r²SCAN run on AlGa2NP2 in P3m1 finished: E_form = -0.43 eV atom⁻¹
PBEsol run on In6Ag2Ga in P-3m1 finished: E_form = 0.04 eV atom⁻¹
r²SCAN run on SnZnRb2Te4 in I-42m, under uniaxial strain of -1.5% in the [001] direction finished: orientationally averaged effective hole mass (harmonic average) = 0.701 mₑ, energy relative to the unstrained structure = 1.295 meV atom⁻¹, uniaxial stress (+ tensile, − compressive) = -0.746 GPa
WC run on BiAg in Cmcm finished: N(E) within ~0.2 eV of EF = 0.443 states/eV per atom, average electron speed at the Fermi level = 9.513 10⁵ m/s
PBEsol run on Sn2InFe3 in P6/mmm (remark: not the ground state) finished: V/N = 17.2 A^3/atom
PET-OMat-S+D3(BJ) (machine-learned potential) run on Sc2MgSe4 in I-4 finished: c44 = 11.99 GPa, ν_VRH = 0.365, polycrystalline P-wave velocity = 3.218 km s⁻¹, shear sound speed (polycrystalline) = 1.482 km s⁻¹, Debye temperature (elastic) = 163.7 K
BEEF-vdW run on NiFe7 in P2/m finished: magnetic moment per atom = 2.19 Bohr magnetons per atom
N12 run on NaVF3 in Imma finished: magnetic moment per atom = 0.60 Bohr magnetons per atom
WC run on AlBiSe in Pnma finished: calculated band-gap energy = 0.59 eV
PET-OMat-S (machine-learned potential) run on Cr6TaGe6 in P6/mmm finished: GH = 100.0 GPa, Young's modulus E in the Hill approximation = 250.9 GPa, c11 = 296.5 GPa, c12 = 116.7 GPa, c13 = 91.57 GPa, c33 = 339.3 GPa
PET-OMAD-S+D3(BJ) (machine-learned potential) run on chalcopyrite InAuTe2 finished: V/N = 31.7 A^3/atom
LAK run on CuCaSb2 in P4/nmm (remark: doubtful: it includes the strain energy of another functional's geometry) finished: E_form = -0.43 eV atom⁻¹
WC run on NiPd2PtGe4 in Pm, uniaxial [001] strain of +4.5%, laterally clamped finished: N(E) within ~0.2 eV of EF = 0.350 states/eV per atom, energy relative to the unstrained structure = 17.60 meV atom⁻¹, uniaxial stress (+ tensile, − compressive) = 7.289 GPa
PBEsol run on Pt12Cr in Im-3 (remark: not the ground state) finished: V/N = 15.2 A^3/atom
PBEsol run on ordered MgTe0.2Se0.8 in Immm, -1% isotropic strain within the (100) plane finished: orientationally averaged effective hole mass (harmonic average) = 0.432 mₑ, energy relative to the unstrained structure = 1.841 meV atom⁻¹, mean in-plane stress (negative in compression) = -1.353 GPa
MGGAC run on Re5V3 in P4/mmm finished: spectral reflectance at 589 nm = 50.65 %, real part of the complex refractive index at 589 nm = 4.216, imaginary part of the refractive index at 589 nm = 2.639, real part of the complex refractive index at 193 nm = 0.999, imaginary part of the refractive index at 193 nm = 3.102
PBEsol run on VNb8 in I4/mmm finished: V/N = 17.0 A^3/atom
AM05 run on ordered In0.25Ga0.25Al0.5P in R3m finished: E_form = -0.40 eV atom⁻¹
HSE06+D3(BJ) run on C6H13ClN2 in Cmc21, at 2 GPa finished: V/N = 7.3 A^3/atom [expt.: C6H13ClN2 (Cmc21) at ambient pressure: volume = 8.63 Å³/atom (295 K, diffraction)]
HSEsol run on Ga2Mn3Si in Cmmm (remark: doubtful) finished: V/N = 14.4 A^3/atom
r2SCAN+rVV10 run on InNbS3 in P21/m, +1% biaxial strain in the (100) plane finished: N(E) within ~0.2 eV of EF = 0.203 states/eV per atom
TASK run on NiCo2Fe9 in P4/mmm finished: magnetic moment per atom = 2.49 Bohr magnetons per atom
r2SCAN+D3(BJ) run on C8H10N2O6 in P1, under uniaxial strain of +2.4% in the [100] direction finished: maximum distance from H to its first-shell neighbors = 1.096 angstrom, avg. transverse strain εT = -0.771 %
MACE-MPA-0 (machine-learned potential) run on In5N4P in I-4m2 finished: GH = 32.37 GPa, Young's modulus E in the Hill approximation = 87.34 GPa, c11 = 155.2 GPa, c12 = 50.23 GPa, c13 = 84.01 GPa, c33 = 120.3 GPa